Cs6Li5AlAs2Te2Se2 (Pma2) by r²SCAN+rVV10 => total magnetic moment per atom 0.00 μB per atom
KInB2N2 (P31m) by r2SCAN (remark: the magnetic order is undecided) => total magnetic moment per atom 0.06 μB per atom
triclinic Sb2Si2O7 (#2) by r2SCAN => total magnetic moment per atom 0.00 μB per atom
rhombohedral Pt14PTe13 (#146) by r2SCAN => total magnetic moment per atom 0.00 μB per atom
Zn24Be7SiTe32 (P-43m) by HSEsol => total magnetic moment per atom 0.00 μB per atom
triclinic Ba3GaSe5 (#2) by r²SCAN+rVV10 => total magnetic moment per atom 0.00 μB per atom
triclinic Zn7Al22O40 (#1) by r2SCAN => total magnetic moment per atom 0.00 μB per atom
tetragonal Ho3PON4 (#140) by r2SCAN (remark: 4f moments left out) => total magnetic moment per atom 0.00 μB per atom
hexagonal InNb3O6 (#189) by r2SCAN => total magnetic moment per atom 0.00 μB per atom
rhombohedral Ti4Pb2C3 (#166) by r2SCAN (remark: the magnetic order is undecided) => total magnetic moment per atom 0.05 μB per atom
trigonal Y18HfMo5O36 (#147) by r²SCAN+U (remark: the magnetic order is undecided) => total magnetic moment per atom 0.03 μB per atom
trigonal HfPd2Pt6 (#162) by r2SCAN => total magnetic moment per atom 0.00 μB per atom
SrHfF6 (Fm-3m) by r2SCAN => total magnetic moment per atom 0.00 μB per atom
Ba4Fe3Ti(SO4)8 (P-1) by r²SCAN+U (remark: the magnetic order is undecided) => total magnetic moment per atom 0.21 μB per atom
monoclinic LaY3Hf2Ta2N10 (#6) by PBEsol => total magnetic moment per atom 0.00 μB per atom
TiNb2N4 (P63/mmc) by r2SCAN => total magnetic moment per atom 0.00 μB per atom
VMnSi4 (P6422) by r2SCAN => total magnetic moment per atom 0.00 μB per atom
CH2BPS (P3m1) by r²SCAN+rVV10 => total magnetic moment per atom 0.00 μB per atom
Ir2Cu3 (R-3m) by r2SCAN => total magnetic moment per atom 0.00 μB per atom
Hf6TlB8Bi3 (P-6m2) by r²SCAN+rVV10 => total magnetic moment per atom 0.00 μB per atom
RuIrSb2Te2 (P21/c) by r2SCAN => total magnetic moment per atom 0.00 μB per atom
trigonal CuTe (#156) by r²SCAN+D4 => total magnetic moment per atom 0.00 μB per atom
monoclinic NaOH·H2O (#14) by r2SCAN => total magnetic moment per atom 0.00 μB per atom
trigonal NaGe10MoTe8Se4 (#156) by r²SCAN+rVV10 => total magnetic moment per atom 0.12 μB per atom
cubic MnCoRhSb (#216) by r2SCAN => total magnetic moment per atom 1.50 μB per atom; vs lab value: MnCoRhSb (alloy, F-43m): saturation moment per atom = 1.375 μB (5 K, SQUID magnetometry)
rhombohedral Na2Cd2S3 (#166) by HSE06+D3 => total magnetic moment per atom 0.00 μB per atom
triclinic (NH4)3CuAl4(NH3)F16 (#1) by r²SCAN+rVV10 => total magnetic moment per atom 0.00 μB per atom
K3Ga7Ge3 (P4/nmm) by r²SCAN+rVV10 => total magnetic moment per atom 0.00 μB per atom
cubic CoAl (#198) by r2SCAN => total magnetic moment per atom 0.00 μB per atom
tetragonal Ac6AgS5 (#123) by r²SCAN+rVV10 => total magnetic moment per atom 0.00 μB per atom
tetragonal TiV5W3Ag (#129) by r2SCAN => total magnetic moment per atom 0.00 μB per atom
orthorhombic Mo2C (#58) by r2SCAN => total magnetic moment per atom 0.00 μB per atom